{"formula": "CdGaSbS", "sg": "Pmn21, No. 31", "xc": "r2SCAN", "elastic shear modulus [GPa]": 26, "E-modulus [GPa]": 68}
{"formula": "HfWSi", "sg": "Pnma, No. 62", "xc": "the Boltzmann equation for a metal (r²SCAN, scaled by Ziman's formula, with PBEsol's spin-orbit correction)", "electrical resistivity due to phonon scattering at 77 K in the Ziman approximation, using r2SCAN with any correction for spin-orbit interaction [μΩ-cm]": 6.18}
{"formula": "strontium magnesium tantalate (Sr3MgTa2O9)", "sg": "P-3m1, No. 164", "xc": "MPB, on r²SCAN with the gap of HSE06", "minimum waveguide pitch (two guides, λ = 450 nm) [nm]": 808}
{"formula": "Mg9V10O24", "sg": "P-1", "xc": "r²SCAN+U", "largest local moment [Bohr magnetons]": 1.56, "magnetic polarization J [T]": 0.00, "energy of the lowest non-ferromagnetic order relative to the ferromagnetic state [meV per magnetic atom]": -24}
{"formula": "tellurium trioxide (TeO3)", "sg": "R-3c, No. 167", "xc": "Boltzmann equation in r²SCAN", "proportion of κ_L due to wave-like phonon tunnelling at 300 K (Boltzmann equation, r2SCAN) [%]": 0.85, "κ_L anisotropy (max/min) at 300 K from the r²SCAN phonon BTE": 1.56, "smallest principal value of the lattice thermal conductivity tensor at 300 K calculated with the r²SCAN functional [W m⁻¹ K⁻¹]": 50.6, "mean fractional phonon linewidth at T = 300 K from r²SCAN Boltzmann transport calculations [%]": 0.66, "direction-averaged lattice contribution to the thermal conductivity at 300 K from Boltzmann transport theory at the r2SCAN level [W m⁻¹ K⁻¹]": 59.94}
{"formula": "Zn2SnSiN4", "sg": "Pmn21, No. 31", "xc": "ensemble Monte Carlo (on r²SCAN's valleys corrected by HSE06)", "relative decrease in electron velocity between the peak-velocity field and twice that field [%]": 26, "maximum electron drift velocity [10⁷ cm/s]": 2.85, "field E at which electron v_d reaches 90% of v_max [kV/cm]": 150, "Monte Carlo electron mobility along the field [cm2/V·s]": 920, "field strength at which the electron drift velocity v_d peaks [kV/cm]": 220, "average energy per electron in an electric field of 100 kV/cm [eV]": 0.103}
{"formula": "K2Sb3S6", "sg": "C2/m, No. 12", "case": "wavelength: 633, thickness: 10", "xc": "r²SCAN+rVV10, from the optical spectrum", "ħω_p (Drude) [eV]": 1.79}
{"formula": "Rb2Mn3Br8", "sg": "R-3m", "xc": "r²SCAN+U+rVV10", "proportion of the positive part of the thermal expansion coefficient α at 300 K cancelled by phonons with Grüneisen parameter γ < 0, from r2SCAN with a Hubbard U correction [%]": 1, "average linear thermal expansion coefficient at 300 K from r2SCAN+U in the full quasi-harmonic approximation [ppm/K]": 23.9, "modulus of elasticity E multiplied by the square of the vdW-corrected r2SCAN+U mean linear expansivity α_L at 300 K [J/(m³ K²)]": 10.5}
{"formula": "Ta2Pd3Se8", "sg": "Pbam, No. 55", "xc": "phonons at Γ and the response to a field (r²SCAN+rVV10)", "static dielectric constant used in AMSET": 14.9, "effective polar phonon frequency in energy units [meV]": 15}
{"formula": "Mn2Fe3Al3", "sg": "Immm, No. 71", "case": "(114) surface plane", "xc": "r2SCAN", "work function φ [eV]": 4.63}
{"formula": "Li4Al3Cr3Sb2O16", "sg": "Cm, No. 8", "xc": "r²SCAN+U", "ρ [g/cc]": 4.66, "decomposition energy ΔE_d (compound minus competing phases) [meV/atom]": -1}
{"formula": "HfTaPd6", "sg": "P4/mmm, No. 123", "xc": "PBEsol", "elastic shear modulus [GPa]": 93, "E-modulus [GPa]": 244}
{"formula": "Na2Cu2HfS4", "sg": "C2/m, No. 12", "xc": "HSE06", "calculated energy band gap [eV]": 1.06}
{"formula": "Ca2LaRuO6", "sg": "P21, No. 4", "xc": "r2SCAN", "ρ [g/cc]": 5.22, "decomposition energy ΔE_d (compound minus competing phases) [meV/atom]": -19, "cohesive energy per atom [eV/atom]": 5.86}
{"formula": "germanium diselenide (GeSe2)", "sg": "I-42d, No. 122", "xc": "r2SCAN", "volume [A^3/atom]": 28.3}
{"formula": "NaBa2O", "sg": "Cmme, No. 67", "xc": "PBEsol", "calculated energy band gap [eV]": 0.00}
{"formula": "CaNiRuB2", "sg": "I-4m2, No. 119", "xc": "r²SCAN, for the best-conducting or the mean polarisation", "remark": "above a zero of ε1 at 0.37 eV that is too damped to count", "ħω_p of the lowest plasmon (most conductive polarisation or polarisation average) [eV]": 7.02}
{"formula": "Ag2CdSiTeSe3", "sg": "Cm, No. 8", "xc": "HSE06", "calculated direct band gap [eV]": 1.25, "ρ [g/cc]": 5.48, "decomposition energy ΔE_d (compound minus competing phases) [meV/atom]": 39}
{"formula": "CdMn2Cl6", "sg": "P-31m, No. 162", "case": "(0001) surface plane", "xc": "r²SCAN+rVV10", "surface energy γ [J m-2]": 0.10}
{"formula": "LaS3", "sg": "Cmcm, No. 63", "xc": "HSE06, intrinsic part, bands filled at 300 K", "spin Hall conductivity (HSE06) [ħ/e S/cm]": 1, "unconventional spin Hall conductivity (HSE06, spin polarisation along the spin flow) [ħ/e S/cm]": 21}
{"formula": "CdZnGe2P4", "sg": "I-4, No. 82", "xc": "Boltzmann equation in r²SCAN", "proportion of κ_L due to wave-like phonon tunnelling at 300 K (Boltzmann equation, r2SCAN) [%]": 0.42, "κ_L anisotropy (max/min) at 300 K from the r²SCAN phonon BTE": 1.02, "lattice contribution to the thermal conductivity along the least conducting axis at 300 K, calculated by solving the BTE with the r²SCAN functional [W m⁻¹ K⁻¹]": 19.09, "mean fractional phonon linewidth at T = 300 K from r²SCAN Boltzmann transport calculations [%]": 0.67, "direction-averaged lattice contribution to the thermal conductivity at 300 K from Boltzmann transport theory at the r2SCAN level [W m⁻¹ K⁻¹]": 19.28}
{"formula": "palmierite-type Ba3Nb2O8", "sg": "R-3m, No. 166", "xc": "r²SCANh", "calculated energy band gap [eV]": 6.08}
{"formula": "alpha-iron", "case": "(110) surface plane", "experiment": "work function 5.12 eV ((110) face)", "xc": "r2SCAN", "work function φ [eV]": 4.87}
{"formula": "Zn2Ti5N3", "sg": "R-3m", "case": "(01-18) surface", "xc": "r2SCAN", "work function φ [eV]": 3.42}
{"formula": "LiMnHfSe4", "sg": "Imma", "xc": "r2SCAN", "largest local moment [Bohr magnetons]": 3.87, "magnetic polarization J [T]": 0.00, "energy of the lowest non-ferromagnetic order relative to the ferromagnetic state [meV per magnetic atom]": -10}
{"formula": "tin monoxide (SnO)", "sg": "Cmce, No. 64", "case": "(001) surface plane", "experiment": "SnO (P4/nmm): ionisation energy 4.65 eV (film, p-type, measured in air, photoelectron spectroscopy in air)", "xc": "r²SCAN+rVV10", "ionization potential (IP) [eV]": 5.49}
{"formula": "ZrOTe", "sg": "P4/nmm, No. 129", "xc": "DD-RSH-CAM with spin-orbit coupling", "calculated difference between the lowest direct and fundamental band gaps (E_dir − E_g) in DD-RSH-CAM [eV]": 0.15}
{"formula": "NiTi6N4", "sg": "Cmcm, No. 63", "xc": "r2SCAN", "volume [A^3/atom]": 10.9}
{"formula": "chalcopyrite AgAlS2", "sg": "I-42d", "experiment": "volume 20.80 Å³/atom (diffraction)", "xc": "r²SCAN+rVV10", "volume [A^3/atom]": 21.0}
{"formula": "CuAu-ordered GaAlAs2", "sg": "P-4m2", "xc": "HSEsol", "volume [A^3/atom]": 22.4}
{"formula": "MgZn2(AsO4)2", "sg": "P21/c, No. 14", "xc": "HSE06", "E_form [eV/atom]": -1.69}
{"formula": "Sc3ZnGa3", "sg": "Cmcm, No. 63", "xc": "r2SCAN", "elastic shear modulus [GPa]": 44, "E-modulus [GPa]": 112}